Calculations on Na15Zr8O24F in Cm with HSE06 hybrid DFT yield an average volume per atom of 13 Å³/atom. With r2SCAN meta-GGA, we obtain for Ca3Ag4Au3 in P21/m an average volume per atom of 22 Å³/atom. With r2SCAN meta-GGA, we obtain for tetragonal scandium technetium oxide (ScTcO₄) in I4₁md, #109 an average volume per atom of 11 Å³/atom. Calculations on rhombohedral titanium manganese carbide (TiMn₂C₂) in R3̄m, #166 with r2SCAN meta-GGA yield an average volume per atom of 10 Å³/atom. Calculations on triclinic tin oxide (Sn₂O) in P1̄, #2 with r2SCAN+rVV10 yield an average volume per atom of 24 Å³/atom. Calculations on monoclinic copper nickel tungsten oxide (Cu₂NiWO₅) in C2/m, #12 with r2SCAN+U yield an average volume per atom of 13 Å³/atom. Calculations on bct5 elemental silicon in I4/mmm, #139 (NSP calculation) with r2SCAN meta-GGA yield an average volume per atom of 17 Å³/atom. Measurements on Si (Fd-3m) find a volume of 20.02 Å³/atom (diffraction). Calculations on triclinic In₂SiTe₅ in P1̄, #2 with r2SCAN+rVV10 yield an average volume per atom of 33 Å³/atom.